Calculated properties

Crystal & Space group & System & lab value & Method & Remark & Result \\
\hline
HfTa$_{2}$Ir$_{2}$B$_{2}$ & Cmmm & - & - & DFT (r2SCAN) & - & shear modulus 140 GPa; Young's modulus 359 GPa \\
NaTm$_{2}$AgTe$_{4}$ & C2/m & - & - & HSEsol & 4f levels left out & calculated least direct gap 1.63 eV \\
Hf$_{6}$IrAs$_{2}$ & P$\bar{6}$2m & - & - & DFT (r2SCAN) & - & volume 19.3 Å³ per atom \\
Nb$_{3}$W$_{3}$Re$_{2}$C$_{2}$ & P4mm & nonmagnetic calculation & - & DFT (r2SCAN) & - & shear modulus 167 GPa; Young's modulus 422 GPa \\
strontium diselenite & P$\bar{1}$ & - & - & r2SCAN+rVV10 & - & density 4.35 g/cm³; energy above competing phases -24 meV/atom; cohesive energy 4.33 eV/atom \\
Ba$_{2}$CoH$_{5}$ & I4mm & nonmagnetic calculation & - & DFT (r2SCAN) & - & volume 15.2 Å³ per atom \\
ilmenite NaSbO3 & R-3 & - & volume 12.92 Å³/atom (diffraction) & DFT-PBE & - & volume 13.6 Å³ per atom \\
Rb$_{4}$BiSnI$_{3}$ & R3m & - & - & r2SCAN+rVV10 & - & formation energy -1.22 eV per atom \\
CaLa3Co3C3 & Imm2 & - & - & DFT (r2SCAN) & - & largest atomic moment 1.48 μB; magnetisation 0.00 T; size of the spin polarisation at Fermi level 2 %; lead of parallel spins over the best other order -85.4 meV per magnetic atom \\
trirutile LiTaWO$_{6}$ & - & - & - & hybrid DFT (HSE06) & - & calculated least direct gap 4.57 eV; density 7.63 g/cm³; energy above competing phases 13 meV/atom \\
LuTaO4 & P21212 & - & LuTaO4 (P2/c): volume 11.92 Å³/atom (diffraction) & r2SCANh & - & volume 12.5 Å³ per atom \\
BaTi$_{6}$S$_{8}$ & R$\bar{3}$ & - & - & DFT-PBE & - & formation energy -1.45 eV per atom \\
NiCoSe$_{2}$ & P$\bar{4}$m2 & - & - & DFT (r2SCAN) & - & density 5.94 g/cm³; cohesive energy 3.88 eV/atom; states at Fermi level 0.525 per eV per atom \\
rubidium niobate & P4mm & - & - & hybrid DFT (HSE06) & - & calculated band gap 3.06 eV \\
Cs$_{4}$AgF$_{5}$ & I4 & - & - & hybrid DFT (HSE06) & - & calculated band gap 4.77 eV \\
Cs$_{4}$Zn$_{7}$Te$_{5}$O$_{24}$ & P312 & - & - & r2SCAN+rVV10 & - & magnetic moment 0.00 μB per atom \\